Computed values

crystal, space group, system, method, remark, result, experiment
GaAl₄Sb₅, "I4̄m2, tetragonal", -, HSE06 hybrid DFT, -, mean atomic volume 29.3 A^3/atom, -
SrGa₂Te₄, "Cccm, orthorhombic", -, HSE06 hybrid DFT, -, calculated largest Eg near the Fermi energy 1.182 eV; calculated energy separation between the highest filled and lowest empty states 1.182 eV, "SrGa2Te4 (I4/mcm): band gap 0.93 eV (powder, 295 K, diffuse reflectance)"
Sc3GaO, P63/mmc, "Sn substituting for Ga, 1 in 6", OFR2, -, N(E) within ~0.4 eV of EF 0.802 states/eV per atom, -
Zr₃Nb₂N₅, "C2/m, monoclinic", "neutral Nb-on-Zr antisite defect (NbZr) (site 1 of 2), supercell of 30 atoms", r2SCAN meta-GGA, -, N(E) within ~0.4 eV of EF 0.301 states/eV per atom, -
MgCdZnSe₃ (010), "Imm2, orthorhombic", 6.2 Å thin film, HSE06 hybrid DFT, -, electron affinity (EA) 3.48 eV, -
LaIrZn (112̄0), "P6̄m2, hexagonal", 10.8 Å thin film, HSE06 hybrid DFT, -, WF 3.24 eV, -
WRh₃ (101̄1), "P6₃/mmc, hexagonal", 15.9 Å thin film, HSE06 hybrid DFT, doubtful: it includes the strain energy of another functional's geometry, specific surface energy 3.13 J/m2, -
AgCl (silver(I) chloride), "P4₂/mnm, tetragonal", "(100) slab, 14.1 Å thin film", HSE06 hybrid DFT, doubtful: it includes the strain energy of another functional's geometry, specific surface energy 0.13 J/m2, -
NiBiO₄, "I4₁md, tetragonal", -, r2SCAN meta-GGA, -, total magnetic moment per atom 0.17 μB per atom, -
BaAu2GeSn, P4/nmm, "neutral Ge vacancy, 30-atom cell, from the pure elements", r2SCAN meta-GGA, -, ΔEf 1.22 eV, -
Li₄SrBi₂ (101̄0), "R3̄m, rhombohedral", 6.9 Å thin film, r2SCAN meta-GGA, doubtful, WF 3.03 eV, -
Au₃Cu (112̄0), "R3̄m, rhombohedral", 5.7 Å thin film, DFT-LDA, -, WF 4.91 eV, -
La₂Ir₂Ni (100), "Immm, orthorhombic", 6.4 Å thin film, r2SCAN meta-GGA, -, WF 2.91 eV, -
SrMgAl4, P-3m1, -, TM, doubtful, N(E) within ~0.4 eV of EF 0.500 states/eV per atom, -
2H-molybdenum(IV) telluride, -, "Mn-for-Mo substitution (MnMo), 1 out of 8", DFT (PBEsol), -, M_tot per cell 1 Bohr magnetons; largest single-site spin moment (m_max) 2.663 Bohr magnetons, -
HfZrSn₂S₈ (100), "I4̄m2, tetragonal", 8.3 Å thin film, DFT (PBEsol), -, electron affinity (EA) 5.54 eV, -